Simulation summary

SrBeBiH (R-3m) by r2SCAN, harmonic → r2SCAN frequency of the lowest optical mode at Γ (negative values denote imaginary frequencies) 56 1/cm, highest zone-centre mode frequency from r²SCAN, neglecting LO–TO splitting 1694 1/cm, r2SCAN frequency of the softest cell-doubling mode (imaginary shown as negative) 34 1/cm, r2SCAN most negative phonon frequency (0 if no imaginary modes) 0 1/cm, maximum phonon frequency (r2SCAN) 1705 1/cm, avg. phonon freq. (DFT, r2SCAN) 420 1/cm
HfGe₂MoTe₃O₂F₁₆ (C2) by r2SCAN+rVV10, harmonic → r2SCAN frequency of the lowest optical mode at Γ (negative values denote imaginary frequencies) 15 1/cm, highest zone-centre mode frequency from r²SCAN, neglecting LO–TO splitting 1013 1/cm, r2SCAN frequency of the softest cell-doubling mode (imaginary shown as negative) 12 1/cm, r2SCAN most negative phonon frequency (0 if no imaginary modes) 0 1/cm, maximum phonon frequency (r2SCAN) 1019 1/cm, avg. phonon freq. (DFT, r2SCAN) 294 1/cm
Y₃O₃TeI (P4/nmm) by r2SCAN+rVV10, harmonic → r2SCAN frequency of the lowest optical mode at Γ (negative values denote imaginary frequencies) 23 1/cm, highest zone-centre mode frequency from r²SCAN, neglecting LO–TO splitting 572 1/cm, r2SCAN frequency of the softest cell-doubling mode (imaginary shown as negative) -30 1/cm, r2SCAN most negative phonon frequency (0 if no imaginary modes) -30 1/cm, maximum phonon frequency (r2SCAN) 598 1/cm
Al₃Cd₂Ag₄ (R3m) by r2SCAN, harmonic → r2SCAN frequency of the lowest optical mode at Γ (negative values denote imaginary frequencies) 31 1/cm, highest zone-centre mode frequency from r²SCAN, neglecting LO–TO splitting 284 1/cm, r2SCAN frequency of the softest cell-doubling mode (imaginary shown as negative) 17 1/cm, r2SCAN most negative phonon frequency (0 if no imaginary modes) 0 1/cm, maximum phonon frequency (r2SCAN) 284 1/cm, avg. phonon freq. (DFT, r2SCAN) 135 1/cm
Na₆O₇C₂ (R-3) by r2SCAN, harmonic → r2SCAN frequency of the lowest optical mode at Γ (negative values denote imaginary frequencies) 80 1/cm, highest zone-centre mode frequency from r²SCAN, neglecting LO–TO splitting 1416 1/cm, r2SCAN frequency of the softest cell-doubling mode (imaginary shown as negative) 8 1/cm, r2SCAN most negative phonon frequency (0 if no imaginary modes) 0 1/cm, maximum phonon frequency (r2SCAN) 1481 1/cm, avg. phonon freq. (DFT, r2SCAN) 418 1/cm
CuAu-ordered InAgSe₂ by r2SCAN+rVV10, harmonic → r2SCAN frequency of the lowest optical mode at Γ (negative values denote imaginary frequencies) 27 1/cm, highest zone-centre mode frequency from r²SCAN, neglecting LO–TO splitting 212 1/cm, r2SCAN frequency of the softest cell-doubling mode (imaginary shown as negative) -11 1/cm, r2SCAN most negative phonon frequency (0 if no imaginary modes) -11 1/cm, maximum phonon frequency (r2SCAN) 231 1/cm; vs expt.: InAgSe2 (I-42d): highest zone-centre phonon 219 cm⁻¹ (single crystal, polarised far-infrared reflectivity at room temperature)
Ga₃Zr (Pm-3m) by r2SCAN, harmonic → r2SCAN frequency of the lowest optical mode at Γ (negative values denote imaginary frequencies) 114 1/cm, highest zone-centre mode frequency from r²SCAN, neglecting LO–TO splitting 227 1/cm, r2SCAN frequency of the softest cell-doubling mode (imaginary shown as negative) 65 1/cm, r2SCAN most negative phonon frequency (0 if no imaginary modes) 0 1/cm, maximum phonon frequency (r2SCAN) 232 1/cm, avg. phonon freq. (DFT, r2SCAN) 141 1/cm
Zn₂Mg₉As₄Te₅ (R-3m) by r2SCAN+rVV10, harmonic → r2SCAN frequency of the lowest optical mode at Γ (negative values denote imaginary frequencies) 25 1/cm, highest zone-centre mode frequency from r²SCAN, neglecting LO–TO splitting 312 1/cm, r2SCAN frequency of the softest cell-doubling mode (imaginary shown as negative) 12 1/cm, r2SCAN most negative phonon frequency (0 if no imaginary modes) 0 1/cm, maximum phonon frequency (r2SCAN) 324 1/cm, avg. phonon freq. (DFT, r2SCAN) 156 1/cm
MnPrB₄ (I4/mmm) by r2SCAN, harmonic → r2SCAN frequency of the lowest optical mode at Γ (negative values denote imaginary frequencies) 108 1/cm, highest zone-centre mode frequency from r²SCAN, neglecting LO–TO splitting 965 1/cm, r2SCAN frequency of the softest cell-doubling mode (imaginary shown as negative) 106 1/cm, r2SCAN most negative phonon frequency (0 if no imaginary modes) 0 1/cm, maximum phonon frequency (r2SCAN) 965 1/cm, avg. phonon freq. (DFT, r2SCAN) 458 1/cm
IrLaO₃ (Pnma) by r2SCAN, harmonic → r2SCAN frequency of the lowest optical mode at Γ (negative values denote imaginary frequencies) 68 1/cm, highest zone-centre mode frequency from r²SCAN, neglecting LO–TO splitting 628 1/cm, r2SCAN frequency of the softest cell-doubling mode (imaginary shown as negative) 40 1/cm, r2SCAN most negative phonon frequency (0 if no imaginary modes) 0 1/cm, maximum phonon frequency (r2SCAN) 628 1/cm, avg. phonon freq. (DFT, r2SCAN) 309 1/cm
VRbF₆ (R-3) by r2SCAN, harmonic → r2SCAN frequency of the lowest optical mode at Γ (negative values denote imaginary frequencies) 69 1/cm, highest zone-centre mode frequency from r²SCAN, neglecting LO–TO splitting 668 1/cm, r2SCAN frequency of the softest cell-doubling mode (imaginary shown as negative) 34 1/cm, r2SCAN most negative phonon frequency (0 if no imaginary modes) 0 1/cm, maximum phonon frequency (r2SCAN) 751 1/cm, avg. phonon freq. (DFT, r2SCAN) 285 1/cm
SnNi₂Sc₂ (P4/mbm) by r2SCAN, harmonic → r2SCAN frequency of the lowest optical mode at Γ (negative values denote imaginary frequencies) 97 1/cm, highest zone-centre mode frequency from r²SCAN, neglecting LO–TO splitting 238 1/cm, r2SCAN frequency of the softest cell-doubling mode (imaginary shown as negative) 34 1/cm, r2SCAN most negative phonon frequency (0 if no imaginary modes) 0 1/cm, maximum phonon frequency (r2SCAN) 260 1/cm, avg. phonon freq. (DFT, r2SCAN) 157 1/cm
Ca5Pd7O12 (Pmma) by r2SCAN, harmonic → r2SCAN frequency of the lowest optical mode at Γ (negative values denote imaginary frequencies) 61 1/cm, highest zone-centre mode frequency from r²SCAN, neglecting LO–TO splitting 584 1/cm, r2SCAN frequency of the softest cell-doubling mode (imaginary shown as negative) 35 1/cm, r2SCAN most negative phonon frequency (0 if no imaginary modes) 0 1/cm, maximum phonon frequency (r2SCAN) 584 1/cm, avg. phonon freq. (DFT, r2SCAN) 313 1/cm
Nb₂Mg₂O₇ (C2/m) by r2SCAN, harmonic → r2SCAN frequency of the lowest optical mode at Γ (negative values denote imaginary frequencies) -6 1/cm, highest zone-centre mode frequency from r²SCAN, neglecting LO–TO splitting 923 1/cm, r2SCAN frequency of the softest cell-doubling mode (imaginary shown as negative) -49 1/cm, r2SCAN most negative phonon frequency (0 if no imaginary modes) -49 1/cm, maximum phonon frequency (r2SCAN) 1010 1/cm
Th₃CO₄ (R-3m) by r2SCAN, harmonic → r2SCAN frequency of the lowest optical mode at Γ (negative values denote imaginary frequencies) 78 1/cm, highest zone-centre mode frequency from r²SCAN, neglecting LO–TO splitting 535 1/cm, r2SCAN frequency of the softest cell-doubling mode (imaginary shown as negative) 48 1/cm, r2SCAN most negative phonon frequency (0 if no imaginary modes) 0 1/cm, maximum phonon frequency (r2SCAN) 582 1/cm, avg. phonon freq. (DFT, r2SCAN) 278 1/cm
V₅MnNa₁₈Cl₃₆ (P2) by r2SCAN, harmonic → r2SCAN frequency of the lowest optical mode at Γ (negative values denote imaginary frequencies) 16 1/cm, highest zone-centre mode frequency from r²SCAN, neglecting LO–TO splitting 328 1/cm, r2SCAN frequency of the softest cell-doubling mode (imaginary shown as negative) 15 1/cm, maximum phonon frequency (r2SCAN) 333 1/cm